Computed values

r2SCAN run on MgNi3O4 [Pm-3m] finished: density = 6.06 g/cm³, energy above competing phases = -16 meV/atom, cohesive energy = 5.01 eV/atom
r2SCAN+U run on Ag3V2F14 [P3, #143] finished: volume = 15.9 Å³/atom
r2SCAN run on HfW2O6 [P4_2/mnm, #136] finished: volume = 11.6 Å³/atom
r2SCAN+U run on K2NiMnCl6 [P4/mmm, #123] finished: density = 2.82 g/cm³, energy above competing phases = 30 meV/atom
rev-vdW-DF2 run on LiAuI4 [P2_1/c, #14] finished: net magnetic moment = 0.00 μB/atom
r2SCAN+rVV10 run on MoSi2-type OsAl2 finished: density = 9.85 g/cm³, energy above competing phases = -98 meV/atom, cohesive energy = 5.97 eV/atom
r2SCAN+rVV10 run on C17F4 [P3m1, #156] finished: net magnetic moment = 0.00 μB/atom
r2SCAN+rVV10 run on chromous fluoride (CrF2) [P2_1/c, #14] finished: volume = 12.8 Å³/atom; vs experiment: volume 12.96 Å³/atom (diffraction)
r2SCAN run on rubidium nickel trichloride (RbNiCl3) [P6_3/mmc, #194] finished: volume = 24.9 Å³/atom; vs experiment: volume 24.74 Å³/atom (diffraction)
r2SCAN+rVV10 run on ThTe2I2 [C2/m, #12] finished: formation energy = -1.17 eV/atom
r2SCAN run on CsSb2F7 [C2/m, #12] finished: volume = 19.3 Å³/atom; vs experiment: CsSb2F7 (C2/c): volume 18.58 Å³/atom (diffraction)
HSE06 run on Pb2(SeO4)F2 [C2/c, #15] finished: theoretical least direct gap = 4.81 eV
r2SCAN+rVV10 run on BaCo2Se4 [I4/m, #87] finished: density = 5.71 g/cm³, energy above competing phases = 129 meV/atom, cohesive energy = 4.09 eV/atom
PBE run on lead oxymolybdate (Pb2MoO5) [C2/m, #12] finished: theoretical band gap = 3.01 eV; vs experiment: band gap 4.25 eV (single crystal, optical absorption edge)
r2SCAN run on BaSrSbO3N [Imm2, #44] finished: bulk modulus = 115 GPa
HSE06 run on ordered Hg0.5Cd0.5Te [R32, #155] finished: theoretical least direct gap = 0.65 eV